DFT results

Compound & Symmetry & System & Functional & Remark & Result & experimental value \\
\hline
monoclinic ordered Ga0.125Al0.875P & Pm & substitutional germanium impurity at the phosphorus site (Ge_P) (site 4 of 6), sublattice concentration 1/16 & r²SCAN & - & theoretical widest band gap in the vicinity of the Fermi level 1.754 eV; theoretical ε(lowest unoccupied) − ε(highest occupied) 0.000 eV & - \\
rhombohedral ordered Ga1.5Al0.5O3 & R3 & substitutional tin impurity at the gallium site (Sn_Ga) (site 3 of 3), 16.7% Sn doping & PBE+SOC & - & theoretical widest band gap in the vicinity of the Fermi level 2.398 eV; theoretical ε(lowest unoccupied) − ε(highest occupied) 0.000 eV & Ga1.5Al0.5O3 (alloy, monoclinic beta, C2/m): band gap 5.15 eV (film, XPS energy loss onset) \\
triclinic V2Bi2O7Cl & P1 & two widely spaced dopants & PBE0 & doubtful & theoretical widest band gap in the vicinity of the Fermi level 3.350 eV & - \\
rhombohedral Cd4KP3 & R-3m & neutral vacancy on the phosphorus sublattice (V_P) (4-fold site), 32-atom supercell at -3% (0001) epitaxial strain & HSE & - & theoretical widest band gap in the vicinity of the Fermi level 0.566 eV; theoretical ε(lowest unoccupied) − ε(highest occupied) 0.000 eV & - \\
C & - & fluorine on a lattice site (F_C) in a sheet, sublattice concentration 1/32 & HSE & - & theoretical widest band gap in the vicinity of the Fermi level 0.445 eV; theoretical ε(lowest unoccupied) − ε(highest occupied) 0.000 eV & - \\
orthorhombic Ga5In2P7 & Imm2 & neutral vacancy on the indium sublattice (V_In), 28 atoms per supercell & PBEsol+D3(BJ) & doubtful & theoretical widest band gap in the vicinity of the Fermi level 0.759 eV & - \\
orthorhombic ordered Hf0.25Zr0.75O2 & Amm2 & - & PBE0@PBE & - & theoretical widest band gap in the vicinity of the Fermi level 6.884 eV; theoretical ε(lowest unoccupied) − ε(highest occupied) 6.884 eV & - \\
SnSiO4 & Cmmm & - & r²SCAN & - & theoretical widest band gap in the vicinity of the Fermi level 2.853 eV; theoretical ε(lowest unoccupied) − ε(highest occupied) 2.853 eV & - \\